Simulation summary

Within r2SCAN+D3(BJ), rhombohedral PbHg2I6 (space group R3m) is found to have a conduction-band effective mass of 0.50 m_0.

Within PBEsol, rhombohedral HfZrO4 (space group R-3m) is found to have a conduction-band effective mass of 0.83 m_0.

Within LDA, orthorhombic NaK3H4 (space group Pmmm) is found to have a conduction-band effective mass of 0.45 m_0.

Within r2SCAN, orthorhombic Ga4Al2P5As (space group Pmm2) is found to have a conduction-band effective mass of 0.38 m_0.

A nanosheet of Al4TeSe2S (+4% in-plane uniaxial strain perpendicular to the shortest lattice vector, other dimensions fixed) was studied in PBEsol, where its conduction-band effective mass equals 0.51 m_0.

Within PBE, Si2CO6 (space group C2) (-1.2% uniaxial strain along [010]) is found to have a conduction-band effective mass of 0.75 m_0.

WMoS2Se2 (space group P3m1) (-1.2% biaxial strain in the (0001) plane) was studied in GLLB-SC (remark: doubtful: the gap is so narrow that the bands may be inverted), where its conduction-band effective mass equals 0.64 m_0.

Within GFN1-xTB (tight binding), 6H-SiC (space group P63mc) (+2% biaxial strain in the (10-10) plane, other dimensions held) is found to have a conduction-band effective mass of 0.60 m_0. As measured, unstrained SiC (6H, P63mc) has an electron mass of 0.61 m_e.

Within rSCAN, rhombohedral AgNO3 (space group R3m) is found to have a conduction-band effective mass of 0.90 m_0.

wurtzite InP (under biaxial strain of -3% in the (11-20) plane, other dimensions fixed) was studied in mBJ, where its conduction-band effective mass equals 0.23 m_0. Measurements on InP (P63mc) find an electron mass of 0.078 m_e (nanostructure, along c, magneto-photoluminescence up to 29 T).

Within GLLB-SC, orthorhombic Al2AsSb (space group Pmn21) ([010] axis strained uniaxially by -3%) (remark: doubtful) is found to have a conduction-band effective mass of 0.33 m_0.

A nanosheet of CrMoO6 was studied in PBEsol, where its conduction-band effective mass equals 0.94 m_0.